DFT results

1. Y$_{2}$MnIr$_{4}$Si$_{3}$ (space group P-4m2), neutral vacant iridium site (site 1 of 3), 30-atom cell, chemical potentials of the pure elements: PET-OMat-S (machine-learned potential) (remark: not the ground state) defect formation energy 2.62 eV
2. LaSc$_{2}$Zn (space group P4/mmm), neutral antisite lanthanum on the scandium sublattice, calculated in a cell of 32 atoms: HSE density of states within about 0.4 eV of the Fermi level 0.829 states/eV per atom
3. Sc$_{2}$Co$_{3}$Al, (10-10) surface slab, ~9 Å thick, indexed on the ordered crystal's axes, outermost Co replaced by Ni: PBEsol+DMFT largest lasting moment of a d shell in the paramagnet 0.267 μB, largest instantaneous moment of a d shell 1.434 μB, mass enhancement of the quasiparticles 1.370
4. Sn$_{3}$Ge$_{2}$Se$_{10}$ (space group C2/m), nanosheet, 1 ML: HSE12 calculated band gap 1.16 eV
5. M-type yttrium tantalate, potassium substitutional on yttrium, 1/8 substitution: r²SCANh (remark: doubtful: the cell isn't fully relaxed) calculated widest gap near the Fermi level 3.267 eV, calculated gap between filled and empty levels 1.817 eV, net spin moment of the cell 2 μB, largest spin moment on one atom 0.700 μB [measured: undoped YTaO4 (C2/c): band gap = 5.0 eV (transmittance)]
6. Cd$_{4}$Zn$_{2}$S$_{5}$Te (space group P1), antimony substitutional on sulfur (site 5 of 5), 1/10 substitution: GGA-PBEsol (remark: doubtful) net spin moment of the cell 0.333 μB, largest spin moment on one atom 0.069 μB
7. Fe$_{2}$Co$_{2}$Ni (space group I4mm), (100)-oriented surface, film thickness 4.9 Å: HSEsol (remark: doubtful: the run may have ended in a false, metastable or unconverged electronic or spin state) work function 4.25 eV
8. Hf$_{3}$Sn$_{2}$S$_{3}$Se$_{7}$ (space group P3m1), arsenic substitutional on sulfur (site 2 of 3), 1/9 substitution: r²SCAN+D3(BJ)-ATM substitution energy 2.88 eV